With DFT-HSE06, we obtain for MnPdNi10 (space group C2/m) (remark: doubtful: the cell isn't fully relaxed) a volume of 11.8 Å^3/atom.
With DFT-r2SCAN, we obtain for BeZn₃S₄ (space group I-42m) a volume of 18.1 Å^3/atom.
Calculations on Rb₂NaCaF₆ (space group Fm-3m) (at p = 9 GPa) with HISS yield a volume of 14.9 Å^3/atom.
Calculations on YZrAl₄ (space group F-43m) with DFT-HSE06 yield a volume of 18.8 Å^3/atom.
Calculations on HfTaPd₁₀ (space group C2/m) with PET-OMat-S (machine-learned potential) yield a volume of 15.7 Å^3/atom.
Calculations on LiScAuTl (space group F-43m) with PET-MAD-S 1.6 (machine-learned potential) yield a volume of 18.7 Å^3/atom.
Calculations on silicon-III with DFT-r2SCAN yield a volume of 18.3 Å^3/atom. In experiments on it, the volume is 18.26 Å³/atom (diffraction).
Calculations on Sc₂MnAuC (space group P4/mmm) (at p = 4 GPa) with DFT-PBEsol (remark: not the ground state) yield a volume of 14.5 Å^3/atom.
With DFT-r2SCAN, we obtain for Pd7Au (space group Fm-3m) a volume of 15.2 Å^3/atom.
Calculations on AuRhTe₂ (space group R-3m) with DFT-PBEsol yield a volume of 26.4 Å^3/atom.
Calculations on HfTi₃Si₂C₆ (space group P3m1) (biaxial ε∥ = +0.75%, (0001) plane) with DFT-PBEsol yield a volume of 12.5 Å^3/atom.
With DFT-r2SCAN, we obtain for GaAlN₂ (space group R-3m) ([11-20] axis strained uniaxially by +2.4%) a volume of 9.0 Å^3/atom.